cubic perovskite BaMoO3 (Pm-3m), -1% uniaxial strain along [001] | PBEsol+DMFT | calculated E_gap: 0.0 eV
wurtzite GaP (P63mc), +2.4% biaxial strain in the (10-10) plane | r2SCAN | cell volume per atom: 21 Å^3/atom; vs observed: unstrained GaP (F-43m): volume = 20.24 Å³/atom (diffraction)
Zn3Mg3S2Te4 (P1) | LDA | ΔE_mix vs. Imm2 Zn3STe2 and Imm2 Mg3STe2: 37.37 meV per atom
LaSb2O4I (P4/mmm) | r2SCAN | ρ_calc: 6.472 g/cm³ | mean nearest-neighbour distance: 2.401 Å | lattice parameter a: 3.905 Å | unit-cell parameter c: 9.648 Å | average distance from the Sb site to its 4 nearest neighbors: 2.188 Å
VTiO4 (Pnc2) | HSE06 | formation energy: -2.9 eV atom⁻¹
PdSrBaO2Se (I4/mmm) | LAK (remark: doubtful: it includes the strain energy of another functional's geometry) | formation energy: -2.0 eV atom⁻¹
ZnCo4Cr3 (R-3m) | MACE-MPA-0 (machine-learned potential) | G_VRH: 45.24 GPa | Hill-averaged Young's modulus: 124.3 GPa | C11: 291.8 GPa | C12: 117.9 GPa | C13: 85.27 GPa | C33: 324.1 GPa
MnP-type nickel monosilicide (Pnma), under uniaxial strain of +2.25% in the [010] direction | PBEsol | DOS within ~0.2 eV of EF: 0.246 states/eV per atom | elastic strain energy: 2.464 meV per atom | uniaxial tensile stress (negative in compression): 3.074 GPa
Al2InPAs2 (P3m1), uniaxial ε_[0001] = +2%, ε⊥ = 0 | r²SCAN+D3(BJ) | calculated E_gap: 1.3 eV
AlIn3AsSb3 (Pm) | PBEsol | formation energy: -0.1 eV atom⁻¹
Ti4Ni4In2BiSb (I-4), -1% biaxial strain in the (001) plane | HSEsol | cell volume per atom: 17 Å^3/atom
Nb4N2SnS (P-6m2) | r2SCAN | cell volume per atom: 15 Å^3/atom
Cd4SSe2Te (R3m), biaxially strained by +2% in the (10-10) plane, cell otherwise fixed | r2SCAN (remark: without LO-TO splitting) | top zone-centre optical mode: 258 cm-1
GaZn2PtBa (I4mm) | HSE06 | minimum optical phonon frequency ω_min at the Γ point (imaginary modes negative): 59.45 cm-1
Ag4PdY (R3m) | MACE-MPA-0 (machine-learned potential) | bulk modulus: 91 GPa
SrCaPb2O6 (Pmc21) | HSE06 (remark: doubtful) | hole conductivity effective mass (directional harmonic mean): 0.830 mₑ